Computed values

baddeleyite-type hafnium(IV) oxide, (010) surface, 10.4 Å slab by HSE06@PBE -> computed band gap 3.32 eV; vs expt.: bulk HfO2 (monoclinic, P21/c): band gap 5.8 eV
MoWO6 in Pc, Cl-on-O substitution (Cl_{O}) (site 3 of 6), dopant: Cl, 8.33% by r2SCANh (remark: doubtful: the moment doesn't fit the electron count, so bands are partly filled on this k-mesh) -> computed widest gap near the Fermi level 0.271 eV, computed gap between filled and empty levels 0.000 eV, net spin moment of the cell 0.556 μB, largest spin moment on one atom 0.394 μB
FeCo2Si in Fm-3m, Ge-on-Si substitution (Ge_{Si}), dopant: Ge, 25% by DFT (LDA) (remark: doubtful) -> density of states within about 0.4 eV of the Fermi level 0.669 states/eV per atom, spin polarisation near the Fermi level -41.34 %
cotunnite-type barium dichloride, (001) surface, 14.0 Å slab by DFT-r2SCAN -> surface energy 0.31 J/m²
SnSiGe2 in R3m, (11-20) surface, H-passivated thin film, t = 6.3 Å by DFT-PBE -> electron affinity 3.53 eV
MoWGe2Si2, thin film exposing the (100) face, roughly 8 angstroms thick, using the ordered phase's crystallographic axes, outermost germanium atoms replaced by hafnium by DFT-PBE -> work function 3.18 eV
SnSiS4 in P-4m2 by PBE+D3(BJ) -> lattice constant a 3.535 Å, lattice constant c 11.01 Å, density 3.319 g/cm³, mean distance to the nearest neighbour 2.295 Å, mean distance from Sn to its 4 nearest neighbours 2.394 Å
ScLuLa2O6 in P3m1 by SevenNet-0 (machine-learned potential) -> highest zone-centre vibration of the computed cell 641.8 cm⁻¹
Co9S8 (nonacobalt octasulfide) in I4/mmm, neutral antisite Co on the S sublattice (Co_{S}) (4-fold site), periodic cell with 34 atoms by RPBE -> density of states within about 0.4 eV of the Fermi level 0.537 states/eV per atom, spin polarisation near the Fermi level 0.07 %, net spin moment of the cell 5.44 μB, largest spin moment on one atom 2.027 μB
GeSi3 in R-3 by DFT-r2SCAN -> volume 18.8 Å³ per atom
Fe2Pt3PdNi2 in Cmmm by SevenNet-0 (machine-learned potential) -> formation energy -0.14 eV per atom
FePd in R-3m, (10-10) surface, 3.9 Å film by DFT-PBE -> computed band gap 0.00 eV
In4SbAs3 in Cm by DFT-r2SCAN -> computed band gap 0.00 eV
SnGeSb2 in I-42d, (110) surface, 8.6 Å slab by DFT-PBEsol -> mean distance to the nearest neighbour 2.834 Å, distance between the film's outermost nuclei 5.923 Å, shortest distance between two atoms 2.759 Å
Al3Cu3Ru4 in C2/m, (100) surface, 21.8 Å slab by DFT-PBEsol -> work function 4.08 eV
HfSSe in P2/m, sheet, 1 layer by HSE06@PBE -> computed band gap 1.52 eV
MnCl3 (manganic chloride) in P3_212 by r2SCAN+rVV10 (remark: not the ground state) -> largest spin moment on one atom 3.615 μB
InCuSSe in R3m by DFT-PBE (remark: doubtful) -> shear modulus (Hill average) 19.35 GPa, Young's modulus (Hill average) 51.63 GPa, elastic constant C11 92.94 GPa, elastic constant C12 45.90 GPa, elastic constant C13 26.95 GPa, elastic constant C33 84.41 GPa
Zr3CN in R3c, neutral N interstitial, 30-atom cell by DFT-PBE -> density of states within about 0.4 eV of the Fermi level 0.511 states/eV per atom
Al2GaSrSi in P-3m1 by DFT-r2SCAN (remark: doubtful: it includes the strain energy of another functional's geometry) -> formation energy -0.28 eV per atom
Ge3Si3N8 in Pm by DFT (LDA) -> computed widest gap near the Fermi level 3.224 eV, computed gap between filled and empty levels 3.224 eV
Ge2SSe in Pmc21, sheet, 2 layers by DFT-HSE06 (remark: doubtful: the step to a band edge, which was taken from another method's bands, may not hold here) -> ionization energy 5.08 eV; vs expt.: Ge2SSe (alloy, Pnma): ionisation energy 5.6 eV (XPS)
YScN2 in P4/mmm, (110) surface, 4.7 Å film by PET-OMat-S (machine-learned potential) -> surface energy 0.88 J/m²
HfPtS2Se2 in Pm by r2SCAN+D3(BJ) -> electron effective mass 0.42 electron masses